Computed values

[PBEsol] lacunar spinel Mo₄AlS₈ (F-43m), P = 1.5 GPa: density of states within about 0.4 eV of the Fermi level = 0.517 states/eV per atom
[PBEsol] ordered Sn₀.₂₅Si₀.₇₅O₂ (Pmmm), -1% equibiaxial strain in (001): volume = 9 Å³ per atom
[PBE] Rb2LiBiCl6 (P4/mmm): density = 3.080 g/cm³, mean distance to the nearest neighbour = 2.823 Å, lattice constant a = 5.384 Å, lattice constant c = 11.15 Å, mean distance from the Li site to its 6 nearest neighbours = 2.760 Å
[PBE] Heusler MnCo₂Si (Fm-3m): density of states within about 0.2 eV of the Fermi level = 0.307 states/eV per atom, mean Fermi velocity = 5.146 10⁵ m/s, spin polarisation near the Fermi level = 99.80 %, largest spin moment on one atom = 2.973 μB; vs experiment: ordered moment 3.6 μB (L21, for Mn)
[PBEsol] NbHfSiGe (Pmmm), at 10 GPa: density of states within about 0.2 eV of the Fermi level = 0.392 states/eV per atom
[CHGNet 0.3.0 (machine-learned potential)] tetragonal SrSi₂: volume = 23 Å³ per atom; vs experiment: volume 22.63 Å³/atom (diffraction)
[PBEsol] Sn₂PNCl₂, 2D slab: electron effective mass = 0.18 electron masses
[GFN1-xTB (tight binding)] ordered Si₃.₅Ge₁.₅C₂ (R3m), P = 1.5 GPa: calculated band gap = 0.0 eV
[MACE-MPA-0 (machine-learned potential)] AlV (P-6m2), +0.75% biaxial strain in the (0001) plane: volume = 15 Å³ per atom
[LDA] Ru6PdNiSi4 (Pm): calculated band gap = 0.0 eV
[EAM (force field)] FeCo2Pt (Cm): volume = 12 Å³ per atom
[LDA] ZnIn₂Te₄ (I-4), +1% (001) biaxial strain, out-of-plane dimension fixed: mean distance to the nearest neighbour = 2.680 Å, shortest distance from Zn to its first shell of neighbours = 2.634 Å, longest distance from Zn to its first shell of neighbours = 2.634 Å